Relaxed structures from a DFT study of Ir on Nb's site in Nb2O5 (C2/c)

They can include metastable forms and reference structures, such as a clean host or a free molecule. Learned potentials proposed many of the starting structures, and made any amorphous part.

A periodic cell (IrNb19O50, charge -2), relaxed in r2SCAN with forces of up to 0.14 eV/Å left:
70
Lattice="6.3972 -7.3394 0.0298 -7.8231 -2.4465 5.3619 -4.9713 -7.3394 -5.4214" pbc="T T T"
Nb -0.605 -13.552 -4.094
O -5.285 -6.839 -4.094
Nb -3.545 -11.115 -4.043
Ir -3.447 -6.119 -3.868
O -1.71 -15.074 -3.416
O -1.767 -10.143 -3.403
O 2.155 -11.951 -2.86
O -4.291 -9.524 -2.901
O -7.091 -10.072 -2.555
O -0.697 -12.52 -2.544
O -0.719 -7.592 -2.524
O -3.253 -11.893 -2.026
O 3.158 -9.4 -2.007
O -3.227 -6.973 -1.998
O -6.059 -12.651 -1.389
Nb -1.489 -11.057 -1.411
O 0.308 -10.264 -1.388
Nb -7.816 -8.511 -1.397
Nb -4.247 -8.547 -1.376
O -6.026 -7.793 -1.383
Nb -4.341 -13.578 -1.258
Nb 2.091 -10.952 -1.344
Nb -1.433 -6.063 -1.343
Nb 2.144 -6.064 -1.338
O 0.36 -5.341 -1.349
O -2.397 -14.303 -0.705
O -8.851 -11.871 -0.734
O -2.447 -9.427 -0.704
O 3.951 -6.972 -0.683
O -2.454 -4.525 -0.712
O -4.944 -14.955 -0.198
O -4.98 -10.051 -0.193
O 1.431 -7.631 -0.205
O -4.99 -5.164 -0.202
O 1.416 -2.724 -0.138
O -7.811 -14.395 0.13
O -7.787 -9.495 0.136
O -1.428 -11.952 0.19
O -1.41 -7.052 0.176
O -1.428 -2.153 0.179
O -10.315 -10.152 0.601
O -3.951 -12.589 0.69
O -3.937 -7.679 0.675
O 2.445 -5.264 0.679
O -3.95 -2.807 0.651
O -6.788 -11.758 1.29
Nb -5.016 -11.074 1.328
Nb -8.621 -11.009 1.296
O -0.352 -9.324 1.341
Nb -2.145 -8.631 1.325
O -6.738 -6.894 1.335
Nb -8.52 -6.151 1.306
Nb -4.973 -6.138 1.34
O -0.383 -4.445 1.308
Nb -2.16 -3.702 1.329
Nb 1.432 -8.56 1.372
O -9.508 -7.679 1.938
O -3.168 -10.146 1.988
O -3.165 -5.249 1.991
O -5.685 -9.509 2.492
O 0.726 -7.07 2.492
O -5.673 -4.623 2.536
O -2.134 -7.602 2.842
O -8.517 -5.167 2.86
O -4.655 -6.984 3.364
O -4.646 -2.094 3.364
Nb -2.866 -10.985 4.017
O -1.093 -10.22 4.009
Nb -2.846 -6.053 4.031
Nb -5.714 -3.593 4.082

A periodic cell (IrNb19O50, atomic moments summing to 1.8 μB), relaxed in r2SCAN with forces of up to 0.40 eV/Å left:
70
Lattice="6.3972 -7.3394 0.0298 -7.8231 -2.4465 5.3619 -4.9713 -7.3394 -5.4214" pbc="T T T"
Nb -0.633 -13.54 -4.06
Nb -3.535 -11.079 -4.088
O -5.259 -6.854 -4.079
Ir -3.467 -6.097 -3.92
O -1.725 -15.053 -3.409
O -1.765 -10.148 -3.391
O 2.139 -11.946 -2.896
O -4.278 -9.53 -2.896
O -7.103 -10.07 -2.554
O -0.713 -12.511 -2.531
O -0.735 -7.6 -2.519
O -3.253 -6.947 -2.097
O -3.256 -11.896 -2.021
O 3.157 -9.42 -2.003
O -6.038 -12.712 -1.351
Nb -1.424 -10.986 -1.388
O 0.348 -10.244 -1.361
Nb -7.819 -8.528 -1.395
Nb -4.255 -8.546 -1.375
O -6.033 -7.795 -1.394
Nb -4.245 -13.422 -1.346
Nb 2.137 -10.962 -1.343
Nb -1.392 -6.062 -1.34
Nb 2.165 -6.069 -1.332
O 0.372 -5.327 -1.334
O -2.455 -14.327 -0.69
O -8.863 -11.872 -0.722
O -2.448 -9.423 -0.722
O 3.951 -6.979 -0.666
O -2.452 -4.539 -0.716
O -4.982 -10.065 -0.213
O 1.419 -7.61 -0.171
O -4.981 -5.169 -0.219
O 1.408 -2.728 -0.179
O -4.954 -15.005 -0.129
O -7.804 -14.415 0.142
O -7.81 -9.499 0.142
O -1.447 -11.953 0.171
O -1.429 -7.065 0.167
O -1.426 -2.169 0.174
O -10.365 -10.136 0.628
O -3.949 -2.814 0.645
O -3.972 -12.613 0.688
O -3.942 -7.685 0.656
O 2.47 -5.255 0.7
O -6.79 -11.748 1.309
Nb -5.006 -11.059 1.323
Nb -8.604 -11.021 1.3
O -0.355 -9.319 1.341
Nb -2.151 -8.618 1.342
O -6.744 -6.886 1.318
Nb -8.521 -6.145 1.298
Nb -4.966 -6.14 1.326
O -0.363 -4.453 1.337
Nb -2.139 -3.718 1.336
Nb 1.437 -8.601 1.356
O -9.534 -7.707 1.94
O -3.178 -10.148 1.984
O -3.163 -5.25 1.995
O -5.687 -9.515 2.503
O -5.682 -4.62 2.513
O 0.702 -7.09 2.552
O -8.528 -5.171 2.845
O -2.139 -7.606 2.858
O -4.649 -6.983 3.365
O -4.653 -2.088 3.368
Nb -2.858 -10.979 4.027
O -1.089 -10.218 4.013
Nb -2.863 -6.068 4.045
Nb -5.708 -3.598 4.042

A periodic cell (IrNb19O50, charge +2, atomic moments summing to 1.8 μB), relaxed in r2SCAN with forces of up to 0.29 eV/Å left:
70
Lattice="6.3972 -7.3394 0.0298 -7.8231 -2.4465 5.3619 -4.9713 -7.3394 -5.4214" pbc="T T T"
Nb -0.69 -13.508 -4.055
Nb -3.541 -11.059 -4.095
O -5.231 -6.826 -4.05
Ir -3.478 -6.111 -3.906
O -1.726 -15.043 -3.395
O -1.752 -10.138 -3.395
O 2.153 -11.993 -2.904
O -4.267 -9.514 -2.912
O -0.696 -12.492 -2.54
O -7.122 -10.072 -2.543
O -0.747 -7.599 -2.525
O -3.253 -6.943 -2.115
O -3.233 -11.871 -2.041
O 3.163 -9.447 -2.003
Nb -4.224 -13.371 -1.372
Nb -1.419 -10.941 -1.378
O 0.371 -10.241 -1.36
Nb -4.283 -8.56 -1.373
Nb -7.837 -8.535 -1.391
O -6.053 -7.804 -1.389
O -6.037 -12.722 -1.344
Nb 2.154 -10.942 -1.294
Nb -1.365 -6.069 -1.33
Nb 2.177 -6.076 -1.348
O 0.386 -5.325 -1.33
O -2.495 -14.339 -0.689
O -8.881 -11.853 -0.697
O -2.454 -9.414 -0.728
O 3.953 -6.987 -0.669
O -2.446 -4.547 -0.722
O -4.969 -5.198 -0.255
O -4.989 -10.087 -0.235
O 1.418 -7.601 -0.168
O 1.419 -2.692 -0.178
O -4.981 -15.012 -0.085
O -7.791 -14.419 0.138
O -1.452 -11.953 0.159
O -7.88 -9.514 0.16
O -1.425 -7.069 0.18
O -1.425 -2.169 0.186
O -3.942 -7.707 0.641
O -3.956 -2.821 0.63
O -3.977 -12.628 0.677
O -10.437 -10.043 0.705
O 2.487 -5.245 0.707
Nb -8.504 -11.07 1.316
Nb -4.955 -11.044 1.326
O -0.354 -9.334 1.334
Nb -2.137 -8.609 1.35
O -6.749 -6.896 1.3
Nb -4.952 -6.169 1.297
Nb -8.502 -6.127 1.282
O -0.355 -4.449 1.348
Nb -2.132 -3.718 1.341
O -6.752 -11.784 1.356
Nb 1.42 -8.588 1.355
O -9.576 -7.72 1.931
O -3.175 -10.158 1.979
O -3.182 -5.246 1.99
O -5.689 -9.52 2.488
O -5.717 -4.62 2.451
O 0.7 -7.094 2.563
O -8.537 -5.18 2.837
O -2.142 -7.603 2.866
O -4.654 -6.974 3.356
O -4.671 -2.094 3.378
Nb -2.84 -10.977 4.038
O -1.078 -10.225 4.035
Nb -2.866 -6.069 4.042
Nb -5.703 -3.646 3.972

A periodic cell (IrNb19O50, charge +4), relaxed in r2SCAN with forces of up to 0.32 eV/Å left:
70
Lattice="6.3972 -7.3394 0.0298 -7.8231 -2.4465 5.3619 -4.9713 -7.3394 -5.4214" pbc="T T T"
Nb -0.794 -13.465 -4.068
Nb -3.557 -11.008 -4.081
O -5.191 -6.807 -4.015
Ir -3.516 -6.102 -3.865
O -1.728 -15.043 -3.374
O -1.736 -10.16 -3.385
O 2.156 -11.998 -2.895
O -4.246 -9.487 -2.917
O -0.664 -12.503 -2.536
O -7.113 -10.084 -2.524
O -0.791 -7.601 -2.545
O -3.267 -6.934 -2.11
O -3.214 -11.87 -2.05
O 3.164 -9.46 -2.002
Nb -4.22 -13.338 -1.38
O -6.043 -12.723 -1.352
Nb -1.41 -10.924 -1.374
O 0.385 -10.244 -1.355
Nb -7.838 -8.553 -1.397
O -6.056 -7.806 -1.382
Nb 2.172 -6.097 -1.373
Nb -4.312 -8.606 -1.318
Nb -1.358 -6.09 -1.309
O 0.384 -5.339 -1.335
Nb 2.166 -10.912 -1.204
O -2.545 -14.369 -0.667
O -8.889 -11.882 -0.686
O -2.44 -9.417 -0.722
O 3.949 -7.007 -0.678
O -2.446 -4.563 -0.724
O -4.966 -5.228 -0.271
O -4.986 -10.138 -0.248
O 1.424 -7.598 -0.157
O 1.419 -2.675 -0.18
O -5.005 -15.015 -0.026
O -7.704 -14.484 0.13
O -1.469 -11.968 0.155
O -7.926 -9.53 0.162
O -1.409 -7.084 0.201
O -1.427 -2.187 0.197
O -3.939 -7.731 0.634
O -3.955 -2.826 0.648
O -4 -12.673 0.679
O 2.503 -5.229 0.715
O -10.483 -10.002 0.762
Nb -8.474 -11.107 1.306
O -0.351 -9.369 1.341
O -6.752 -6.922 1.294
Nb -4.946 -6.189 1.289
Nb -8.48 -6.123 1.272
O -6.742 -11.811 1.381
Nb -4.936 -11.065 1.356
Nb -2.123 -8.626 1.355
Nb 1.399 -8.57 1.375
O -0.34 -4.459 1.371
Nb -2.116 -3.732 1.358
O -9.631 -7.747 1.929
O -3.179 -10.174 1.978
O -3.187 -5.257 1.994
O -5.737 -4.631 2.411
O -5.711 -9.531 2.461
O 0.691 -7.101 2.576
O -8.543 -5.189 2.831
O -2.139 -7.615 2.867
O -4.653 -6.988 3.36
O -4.668 -2.108 3.375
Nb -5.688 -3.675 3.931
Nb -2.853 -6.094 4.03
Nb -2.828 -10.987 4.053
O -1.061 -10.23 4.074

A periodic cell (IrNb19O50, charge -1, atomic moments summing to 0.9 μB), relaxed in r2SCAN with forces of up to 0.14 eV/Å left:
70
Lattice="6.3972 -7.3394 0.0298 -7.8231 -2.4465 5.3619 -4.9713 -7.3394 -5.4214" pbc="T T T"
Nb -0.614 -13.548 -4.081
Nb -3.544 -11.108 -4.055
O -5.275 -6.834 -4.097
Ir -3.439 -6.11 -3.891
O -1.712 -15.071 -3.411
O -1.77 -10.138 -3.398
O 2.156 -11.957 -2.888
O -4.291 -9.531 -2.898
O -7.1 -10.074 -2.553
O -0.699 -12.509 -2.544
O -0.724 -7.594 -2.52
O -3.255 -11.909 -2.013
O 3.151 -9.418 -2.001
O -3.231 -6.965 -2.049
O -6.055 -12.669 -1.374
Nb -1.477 -11.036 -1.4
O 0.32 -10.264 -1.38
Nb -7.82 -8.516 -1.392
Nb -4.251 -8.545 -1.382
O -6.03 -7.798 -1.384
Nb -4.321 -13.539 -1.286
Nb 2.103 -10.953 -1.343
Nb -1.408 -6.057 -1.338
Nb 2.157 -6.067 -1.336
O 0.37 -5.333 -1.341
O -2.404 -14.307 -0.702
O -8.861 -11.863 -0.721
O -2.454 -9.426 -0.712
O 3.952 -6.975 -0.676
O -2.456 -4.535 -0.716
O -4.937 -14.968 -0.185
O -4.986 -10.057 -0.206
O 1.427 -7.626 -0.198
O -4.984 -5.167 -0.216
O 1.417 -2.72 -0.142
O -7.817 -14.393 0.134
O -7.809 -9.503 0.143
O -1.428 -11.947 0.19
O -1.419 -7.06 0.173
O -1.429 -2.16 0.179
O -10.351 -10.124 0.628
O -3.953 -2.814 0.64
O -3.952 -12.588 0.694
O -3.94 -7.683 0.665
O 2.456 -5.262 0.687
O -6.784 -11.758 1.307
Nb -5.002 -11.061 1.321
Nb -8.595 -11.023 1.306
O -0.351 -9.32 1.342
Nb -2.145 -8.625 1.333
O -6.738 -6.89 1.328
Nb -8.518 -6.144 1.301
Nb -4.968 -6.144 1.329
O -0.379 -4.449 1.316
Nb -2.154 -3.707 1.333
Nb 1.435 -8.572 1.363
O -9.507 -7.688 1.941
O -3.174 -10.147 1.99
O -3.172 -5.246 1.991
O -5.683 -9.51 2.495
O 0.724 -7.075 2.505
O -5.684 -4.627 2.528
O -2.137 -7.6 2.847
O -8.524 -5.17 2.856
O -4.652 -6.981 3.36
O -4.654 -2.094 3.367
Nb -2.86 -10.984 4.023
O -1.094 -10.223 4.012
Nb -2.859 -6.055 4.036
Nb -5.713 -3.598 4.06

A periodic cell (IrNb19O50, charge +1, atomic moments summing to 2.7 μB), relaxed in r2SCAN with forces of up to 0.15 eV/Å left:
70
Lattice="6.3972 -7.3394 0.0298 -7.8231 -2.4465 5.3619 -4.9713 -7.3394 -5.4214" pbc="T T T"
Nb -0.665 -13.516 -4.057
Nb -3.541 -11.066 -4.088
O -5.235 -6.837 -4.066
Ir -3.472 -6.121 -3.922
O -1.721 -15.041 -3.405
O -1.755 -10.142 -3.389
O 2.154 -11.963 -2.903
O -4.275 -9.524 -2.902
O -0.702 -12.497 -2.538
O -7.109 -10.069 -2.548
O -0.726 -7.598 -2.523
O -3.245 -6.951 -2.086
O -3.243 -11.886 -2.03
O 3.162 -9.43 -1.999
Nb -4.238 -13.4 -1.362
O -6.039 -12.713 -1.351
Nb -1.419 -10.956 -1.378
O 0.362 -10.245 -1.352
Nb -7.827 -8.533 -1.392
Nb -4.266 -8.543 -1.379
O -6.045 -7.8 -1.387
Nb 2.15 -10.962 -1.332
Nb -1.386 -6.073 -1.332
Nb 2.165 -6.071 -1.34
O 0.374 -5.33 -1.34
O -2.482 -14.338 -0.691
O -8.872 -11.858 -0.709
O -2.452 -9.42 -0.722
O 3.955 -6.978 -0.665
O -2.45 -4.54 -0.72
O -4.981 -10.072 -0.219
O 1.42 -7.603 -0.172
O -4.978 -5.179 -0.226
O 1.419 -2.701 -0.173
O -4.993 -15.018 -0.121
O -7.802 -14.411 0.143
O -1.447 -11.958 0.164
O -7.849 -9.507 0.152
O -1.424 -7.066 0.18
O -1.421 -2.166 0.182
O -3.948 -2.815 0.638
O -3.972 -12.62 0.679
O -10.399 -10.088 0.668
O -3.941 -7.696 0.652
O 2.477 -5.249 0.706
O -6.77 -11.768 1.334
Nb -4.977 -11.053 1.323
Nb -8.546 -11.049 1.312
O -0.356 -9.328 1.336
O -6.754 -6.891 1.308
Nb -4.961 -6.158 1.313
Nb -8.514 -6.135 1.285
O -0.36 -4.448 1.338
Nb -2.139 -3.716 1.339
Nb -2.145 -8.613 1.351
Nb 1.428 -8.599 1.351
O -9.573 -7.726 1.931
O -3.174 -10.154 1.983
O -3.174 -5.248 1.994
O -5.684 -9.516 2.495
O -5.703 -4.617 2.48
O 0.703 -7.093 2.554
O -8.54 -5.181 2.837
O -2.141 -7.605 2.867
O -4.654 -6.975 3.363
O -4.656 -2.091 3.361
Nb -2.853 -10.978 4.034
O -1.084 -10.228 4.022
Nb -2.863 -6.065 4.044
Nb -5.701 -3.618 4.001

A periodic cell (IrNb19O50, charge +3, atomic moments summing to 0.9 μB), relaxed in r2SCAN with forces of up to 0.33 eV/Å left:
70
Lattice="6.3972 -7.3394 0.0298 -7.8231 -2.4465 5.3619 -4.9713 -7.3394 -5.4214" pbc="T T T"
Nb -0.732 -13.493 -4.069
Nb -3.539 -11.04 -4.094
O -5.232 -6.795 -4.031
Ir -3.502 -6.09 -3.883
O -1.729 -15.042 -3.384
O -1.74 -10.145 -3.396
O 2.169 -12.004 -2.897
O -4.259 -9.505 -2.918
O -0.669 -12.492 -2.55
O -7.12 -10.076 -2.535
O -0.763 -7.598 -2.547
O -3.216 -11.87 -2.051
O -3.259 -6.938 -2.094
O 3.168 -9.451 -2.001
Nb -4.226 -13.348 -1.372
O -6.04 -12.713 -1.356
Nb -1.417 -10.93 -1.381
O 0.383 -10.241 -1.37
Nb -4.291 -8.565 -1.366
Nb -7.844 -8.535 -1.392
O -6.059 -7.815 -1.373
Nb 2.174 -6.079 -1.365
Nb -1.366 -6.08 -1.33
O 0.385 -5.333 -1.339
Nb 2.166 -10.904 -1.223
O -2.517 -14.349 -0.687
O -8.887 -11.849 -0.696
O -2.447 -9.417 -0.73
O 3.955 -6.991 -0.679
O -2.444 -4.55 -0.728
O -4.967 -5.216 -0.275
O -4.98 -10.105 -0.242
O 1.422 -7.599 -0.167
O 1.429 -2.664 -0.172
O -5.034 -15.005 -0.073
O -7.781 -14.418 0.133
O -1.454 -11.957 0.151
O -7.923 -9.519 0.164
O -1.419 -7.076 0.184
O -1.427 -2.172 0.191
O -3.939 -7.722 0.638
O -3.958 -2.819 0.637
O -3.984 -12.646 0.672
O 2.489 -5.24 0.704
O -10.47 -9.979 0.764
Nb -8.462 -11.101 1.307
Nb -4.928 -11.04 1.331
O -0.35 -9.35 1.334
Nb -2.125 -8.609 1.348
O -6.752 -6.91 1.291
Nb -4.946 -6.185 1.278
Nb -8.487 -6.12 1.271
O -6.731 -11.806 1.373
Nb 1.406 -8.563 1.369
O -0.343 -4.451 1.353
Nb -2.117 -3.72 1.35
O -9.603 -7.723 1.936
O -3.168 -10.164 1.979
O -3.19 -5.244 1.981
O -5.74 -4.622 2.407
O -5.696 -9.523 2.473
O 0.69 -7.093 2.57
O -8.538 -5.179 2.829
O -2.14 -7.605 2.866
O -4.657 -6.971 3.348
O -4.672 -2.101 3.372
Nb -5.686 -3.671 3.927
Nb -2.825 -10.977 4.044
Nb -2.863 -6.076 4.028
O -1.06 -10.23 4.06

A periodic cell (IrNb47O120, charge -2), relaxed in r2SCAN with forces of up to 0.13 eV/Å left:
168
Lattice="-12.7944 0 -0.0595 -3.5454 7.3394 -10.813 -3.5454 -7.3394 -10.813" pbc="T T T"
O -17.411 -0.399 -21.017
O -7.426 0.497 -20.296
O -10.259 -0.388 -19.626
O -12.794 0.265 -19.109
O -15.642 -0.282 -18.758
O -11.763 -2.096 -18.259
O -18.156 0.362 -18.254
Nb -9.966 -1.172 -17.608
Nb -6.398 -1.194 -17.587
O -8.177 -0.455 -17.591
Nb -12.783 1.244 -17.568
Nb -16.346 1.267 -17.6
O -14.566 1.988 -17.58
O -17.377 -2.085 -16.971
O -17.369 2.809 -16.955
O -10.978 0.357 -16.92
O -7.1 -2.731 -16.417
O -13.486 -0.292 -16.384
O -7.109 2.158 -16.411
O -9.955 -2.181 -16.078
O -16.349 0.279 -16.069
O -9.947 2.706 -16.037
O -12.473 -2.838 -15.568
O -6.081 -0.368 -15.536
O -12.475 2.095 -15.531
O -8.876 -4.458 -14.908
Nb -10.663 -3.721 -14.904
Nb -7.1 -3.725 -14.881
O -15.299 -2.013 -14.929
Nb -17.075 -1.276 -14.923
Nb -13.502 -1.324 -14.857
O -8.892 0.451 -14.879
Nb -10.687 1.179 -14.864
Nb -7.109 1.172 -14.88
O -15.289 2.9 -14.893
Nb -17.074 3.622 -14.917
Nb -13.508 3.653 -14.868
O -5.301 -2.816 -14.219
O -11.699 -0.372 -14.237
O -5.301 2.076 -14.208
O -11.678 4.515 -14.222
O -14.191 -4.638 -13.773
O -7.826 -2.184 -13.723
O -14.229 0.256 -13.728
O -7.818 2.724 -13.715
O -14.182 5.163 -13.686
O -17.054 -5.171 -13.396
O -10.642 -2.754 -13.365
O -17.072 -0.29 -13.387
O -17.068 4.604 -13.378
O -10.661 2.157 -13.329
O -6.786 -4.538 -12.852
O -13.175 -2.121 -12.862
O -6.806 0.349 -12.832
O -13.183 2.791 -12.841
O -6.79 5.251 -12.832
Nb -11.371 -6.075 -12.198
Nb -7.805 -6.068 -12.175
O -9.58 -5.344 -12.207
Nb -4.978 -3.613 -12.165
O -16.009 -2.886 -12.231
Nb -11.47 -1.249 -12.2
Nb -7.864 -1.191 -12.188
O -9.639 -0.503 -12.214
Nb -14.215 1.248 -12.204
Nb -5.001 1.249 -12.166
O -16.006 1.972 -12.212
Nb -11.391 3.716 -12.174
Nb -7.815 3.709 -12.179
O -9.597 4.433 -12.181
Nb -14.224 6.219 -12.155
Nb -4.989 6.151 -12.166
Nb -14.291 -3.818 -12.096
O -12.346 -4.532 -11.536
O -6.02 -2.086 -11.514
O -12.413 0.35 -11.529
O -6.011 2.801 -11.517
O -12.402 5.246 -11.537
O -14.942 4.606 -11.051
O -14.892 -5.195 -11.049
O -8.534 -2.735 -11.017
O -14.927 -0.289 -11.037
O -8.533 2.153 -11.028
O -8.525 7.063 -11.021
O -11.34 -7.053 -10.664
O -4.973 -4.608 -10.641
O -11.369 -2.174 -10.633
O -4.983 0.268 -10.631
O -11.375 2.72 -10.644
O -4.979 5.167 -10.63
O -7.501 -5.255 -10.16
O -13.891 -2.824 -10.153
O -13.901 2.073 -10.162
O -7.51 -0.374 -10.145
O -7.506 4.524 -10.141
Nb -5.597 -6.211 -9.494
O -10.287 -4.458 -9.474
Nb -12.069 -3.726 -9.488
Nb -8.5 -3.747 -9.491
O -3.913 -2.006 -9.465
Nb -14.913 -1.294 -9.511
Nb -5.702 -1.29 -9.48
O -10.308 0.443 -9.489
Nb -12.094 1.166 -9.499
Nb -8.524 1.168 -9.491
O -3.917 2.899 -9.466
Nb -14.919 3.621 -9.525
Nb -5.704 3.624 -9.469
O -10.321 5.378 -9.509
Nb -12.149 6.112 -9.504
Nb -8.541 6.077 -9.485
Ir -14.823 -6.14 -9.32
O -13.055 -5.264 -8.855
O -6.72 -2.82 -8.82
O -13.114 -0.373 -8.846
O -6.72 2.073 -8.828
O -13.124 4.517 -8.839
O -2.814 -4.623 -8.288
O -9.237 -2.182 -8.315
O -2.844 0.27 -8.301
O -9.243 2.723 -8.343
O -2.855 5.171 -8.31
O -5.695 -0.288 -7.952
O -12.094 2.156 -7.964
O -5.686 -5.177 -7.941
O -12.078 -2.736 -7.942
O -5.686 4.595 -7.931
O -14.603 -2.075 -7.475
O -8.211 0.354 -7.45
O -14.618 2.804 -7.47
O -8.228 -4.554 -7.434
Nb -6.391 -3.691 -6.789
Nb -2.84 -3.635 -6.771
O -4.631 -2.909 -6.773
Nb -12.795 -1.2 -6.799
Nb -9.215 -1.204 -6.784
O -11.012 -0.472 -6.79
Nb -6.408 1.25 -6.781
Nb -2.831 1.252 -6.767
O -4.621 1.976 -6.777
Nb -12.81 3.713 -6.815
Nb -9.238 3.696 -6.8
O -11.022 4.429 -6.802
O -13.829 0.354 -6.153
O -7.432 -2.115 -6.125
O -7.43 2.795 -6.142
O -9.949 2.145 -5.66
O -9.966 -2.723 -5.602
O -3.562 -0.286 -5.603
O -12.801 -2.17 -5.252
O -12.808 2.717 -5.281
O -6.392 0.265 -5.25
O -2.532 -2.813 -4.718
O -8.916 -0.363 -4.735
O -2.531 2.074 -4.719
O -5.337 -1.995 -4.073
Nb -7.138 -1.275 -4.084
Nb -3.561 -1.268 -4.066
O -11.736 0.442 -4.113
Nb -13.518 1.174 -4.11
Nb -9.961 1.207 -4.089
O -1.747 -0.368 -3.396
O -8.122 2.07 -3.445
O -4.258 0.269 -2.896
O -7.101 -0.292 -2.55
O -9.623 0.367 -2.052
O -12.465 -0.441 -1.438
O -2.454 0.357 -0.698

A periodic cell (IrNb47O120, atomic moments summing to 1.8 μB), relaxed in r2SCAN with forces of up to 0.12 eV/Å left:
168
Lattice="-12.7944 0 -0.0595 -3.5454 7.3394 -10.813 -3.5454 -7.3394 -10.813" pbc="T T T"
O -17.452 -0.361 -20.987
O -7.387 0.476 -20.283
O -10.25 -0.373 -19.632
O -12.777 0.288 -19.13
O -15.649 -0.266 -18.761
O -11.76 -2.082 -18.256
O -18.17 0.401 -18.349
Nb -9.957 -1.178 -17.595
Nb -6.387 -1.189 -17.585
O -8.165 -0.454 -17.589
Nb -16.311 1.28 -17.603
Nb -12.758 1.273 -17.598
O -14.55 2.015 -17.601
O -17.374 -2.067 -16.981
O -17.366 2.804 -16.975
O -10.974 0.366 -16.928
O -7.1 -2.717 -16.422
O -13.5 -0.272 -16.441
O -7.095 2.168 -16.426
O -9.948 -2.165 -16.062
O -16.345 0.282 -16.086
O -9.941 2.722 -16.05
O -12.469 -2.804 -15.56
O -6.067 -0.35 -15.553
O -12.468 2.096 -15.549
O -8.876 -4.432 -14.892
Nb -10.664 -3.708 -14.895
Nb -7.091 -3.712 -14.885
O -15.281 -1.989 -14.918
Nb -17.067 -1.267 -14.924
Nb -13.494 -1.264 -14.914
O -8.881 0.462 -14.885
Nb -10.669 1.194 -14.878
Nb -7.095 1.187 -14.889
O -15.277 2.903 -14.914
Nb -17.062 3.627 -14.924
Nb -13.495 3.646 -14.893
O -5.287 -2.805 -14.216
O -11.692 -0.36 -14.234
O -5.292 2.086 -14.216
O -11.683 4.536 -14.23
O -14.212 -4.639 -13.709
O -7.808 -2.168 -13.723
O -14.21 0.273 -13.747
O -7.812 2.725 -13.72
O -14.203 5.173 -13.715
O -17.049 -5.168 -13.395
O -10.658 -2.719 -13.36
O -17.055 -0.278 -13.392
O -17.058 4.612 -13.39
O -10.66 2.177 -13.346
O -13.187 -2.099 -12.862
O -13.178 2.807 -12.855
O -6.776 -4.528 -12.845
O -6.781 0.358 -12.843
O -6.784 5.251 -12.841
Nb -11.365 -6.081 -12.198
Nb -7.797 -6.07 -12.177
O -9.582 -5.342 -12.194
Nb -14.176 -3.631 -12.188
Nb -4.976 -3.634 -12.161
O -15.971 -2.933 -12.195
Nb -11.373 -1.175 -12.202
Nb -7.8 -1.184 -12.187
O -9.589 -0.456 -12.19
Nb -14.202 1.265 -12.216
Nb -4.982 1.267 -12.168
O -15.988 1.988 -12.221
Nb -11.385 3.728 -12.179
Nb -7.808 3.713 -12.185
O -9.593 4.441 -12.184
Nb -14.224 6.194 -12.184
Nb -4.984 6.156 -12.164
O -12.397 -4.535 -11.526
O -5.993 -2.086 -11.515
O -12.396 0.361 -11.546
O -6.004 2.808 -11.516
O -12.409 5.264 -11.528
O -14.914 -0.286 -11.055
O -14.893 -5.228 -10.965
O -8.514 -2.727 -11.029
O -8.525 2.165 -11.024
O -14.934 4.612 -11.05
O -8.521 7.066 -11.021
O -11.354 -7.047 -10.66
O -11.373 -2.166 -10.663
O -11.373 2.729 -10.655
O -4.95 -4.627 -10.639
O -4.971 0.281 -10.637
O -4.976 5.17 -10.631
O -13.892 -2.827 -10.159
O -13.892 2.076 -10.173
O -7.469 -5.249 -10.147
O -7.492 -0.362 -10.144
O -7.504 4.529 -10.14
Nb -5.612 -6.199 -9.469
O -10.283 -4.439 -9.494
Nb -12.058 -3.702 -9.501
Nb -8.489 -3.725 -9.502
O -3.903 -1.989 -9.466
Nb -14.911 -1.268 -9.52
Nb -5.689 -1.262 -9.469
O -10.302 0.453 -9.496
Nb -12.086 1.179 -9.498
Nb -8.516 1.18 -9.49
O -3.911 2.902 -9.465
Nb -14.915 3.618 -9.527
Nb -5.698 3.629 -9.469
O -10.322 5.389 -9.495
Nb -12.137 6.103 -9.498
Nb -8.529 6.077 -9.489
Ir -14.836 -6.102 -9.372
O -13.072 -5.263 -8.86
O -13.107 -0.365 -8.852
O -6.704 -2.806 -8.821
O -6.717 2.085 -8.82
O -13.124 4.529 -8.845
O -2.839 -4.607 -8.321
O -9.223 -2.176 -8.329
O -2.837 0.276 -8.301
O -9.24 2.723 -8.326
O -2.854 5.167 -8.295
O -12.07 -2.724 -7.961
O -12.082 2.168 -7.965
O -5.679 -5.174 -7.941
O -5.682 -0.273 -7.938
O -5.689 4.61 -7.932
O -14.598 -2.082 -7.476
O -14.608 2.809 -7.475
O -8.204 -4.529 -7.444
O -8.204 0.36 -7.445
Nb -6.389 -3.646 -6.782
Nb -2.828 -3.622 -6.772
O -4.61 -2.9 -6.777
Nb -12.793 -1.179 -6.803
Nb -9.218 -1.192 -6.8
O -11.006 -0.46 -6.801
Nb -6.405 1.267 -6.773
Nb -2.832 1.266 -6.769
O -4.618 1.991 -6.769
Nb -12.803 3.715 -6.81
Nb -9.232 3.712 -6.794
O -11.018 4.439 -6.797
O -13.821 0.363 -6.157
O -7.418 -2.094 -6.125
O -7.429 2.811 -6.123
O -9.948 -2.719 -5.619
O -3.552 -0.277 -5.604
O -9.951 2.177 -5.62
O -12.793 -2.169 -5.272
O -12.801 2.73 -5.277
O -6.397 0.28 -5.241
O -2.524 -2.811 -4.741
O -8.916 -0.361 -4.748
O -2.525 2.087 -4.722
O -5.329 -1.992 -4.075
Nb -7.116 -1.27 -4.083
Nb -3.545 -1.262 -4.072
O -11.727 0.457 -4.11
Nb -13.514 1.18 -4.111
Nb -9.939 1.177 -4.095
O -1.743 -0.363 -3.402
O -8.14 2.094 -3.428
O -4.256 0.276 -2.898
O -7.105 -0.278 -2.548
O -9.628 0.37 -2.048
O -12.461 -0.436 -1.431
O -2.45 0.362 -0.697
